Calculated properties

1. LiLuSTe (P3m1): LDA+SOC min. optical phonon freq. at Γ (imag. as negative) 88.91 1/cm
2. CuAu-ordered copper indium diselenide, under biaxial strain of -3% in the (001) plane: AK13 calculated band gap 0.55 eV; vs experimental value: unstrained CuInSe2 (I-42d): band gap = 1.05 eV (optical absorption)
3. beta-TiCu3: EAM (force field) min. optical phonon freq. at Γ (imag. as negative) 71.67 1/cm
4. FeRhNi (I4mm): SevenNet-l3i5 (machine-learned potential) (remark: doubtful: it relaxed to a cell whose proportions differ from the given one's by over 8%) mean atomic volume 12.2 A^3/atom
5. L12 TiRh3, +3% strain along [001], no Poisson relaxation: PBEsol (remark: without LO-TO splitting) ω_max(Γ) 208 1/cm
6. Ti2In2N (R-3m): r²SCAN+SOC DOS near EF (about ±0.2 eV) 0.534 states/eV per atom
7. Cs6OTe2 (Fm-3m): MACE-MPA-0 (machine-learned potential) (remark: without LO-TO splitting) ω_max(Γ) 190 1/cm
8. In2S3 (indium sulfide) (Imm2), uniaxially strained by -1% along [100]: HSE06 calculated direct band gap 1.953 eV; vs experimental value: unstrained In2S3 (β, I41/amd): smallest direct gap = 2.03 eV (300 K, optical)
9. ZrAgPdAl (F-43m): HSE06 (remark: doubtful: it includes the strain energy of another functional's geometry) formation energy -0.59 eV/atom
10. BaCaOS (P63mc): r2SCAN calculated band gap 3.78 eV
11. ordered Hg0.25Mg0.75Se (Amm2): PBEsol (remark: doubtful) average high-frequency dielectric constant 6.453, directionally averaged long-wavelength refractive index 2.540
12. Al5As3Se3 (Pmm2): r2SCAN mean atomic volume 24.1 A^3/atom